compound	symmetry	method	mean atomic volume [Å³ per atom]	observed
CsEuBr3	Pnma, No. 62	r2SCAN+rVV10	39.1	volume 40.32 Å³/atom (299 K, diffraction)